r²SCAN predicts that MgZr$_{3}$ (space group Pm$\bar{3}$m) has an incompressibility of 80 GPa.
r²SCAN gives ZrPSe (space group Immm) an incompressibility of 82 GPa.
r²SCAN predicts that EuHfN$_{2}$ (space group R$\bar{3}$m) has an incompressibility of 183 GPa.
r²SCAN gives Mn2GeO6 (space group P-31m) an incompressibility of 257 GPa.
r²SCAN gives La2SiB7 (space group Pmc21) an incompressibility of 159 GPa.
GGA-PBE predicts that DyMg$_{5}$ (space group P2$_{1}$/m) has an incompressibility of 39 GPa.
r²SCAN predicts that Ba2TiTaO6 (space group Fm-3m) has an incompressibility of 173 GPa.
GGA-PBE gives BaMg$_{2}$Cu$_{2}$ (space group I4/mmm) an incompressibility of 37 GPa.
r2SCAN+rVV10 gives α-gallium(III) fluoride an incompressibility of 52 GPa. In experiments on it, the bulk modulus is 28 GPa (powder, angle-dispersive X-ray diffraction up to 10 GPa).
r2SCAN+rVV10 gives epsilon-silver vanadium oxide an incompressibility of 92 GPa.
r²SCAN predicts that ZrTi3Si8 (space group Pmm2) has an incompressibility of 135 GPa.
GGA-PBE predicts that Ce$_{2}$FeCo$_{3}$ (space group R$\bar{3}$m) (no spin) has an incompressibility of 141 GPa.
r²SCAN predicts that PaPtSn (space group F-43m) has an incompressibility of 112 GPa.
r²SCAN predicts that W2CoIr4Ga (space group P4/mmm) has an incompressibility of 291 GPa.
r²SCAN gives ordered In$_{0.75}$Ga$_{0.25}$P (space group I$\bar{4}$2m) an incompressibility of 73 GPa.
r²SCAN predicts that WCoB (space group P$\bar{6}$2m) has an incompressibility of 334 GPa.